Computed values

the 3C-silicon carbide(1 1 0) surface (6.2 Å film, hydrogen-capped) was studied in HSE06@PBE, where its electron affinity equals 2.3 eV.
the ordered In$_{0.75}$Al$_{0.25}$P(11-20) surface [No. 156] (4.1 Å film) was studied in HSE06@PBE, where its calculated smallest direct gap equals 2.779 eV. As measured, In0.75Al0.25P (alloy, P63mc) has a band gap of 2.05 eV (nanostructure, 300 K, cathodoluminescence).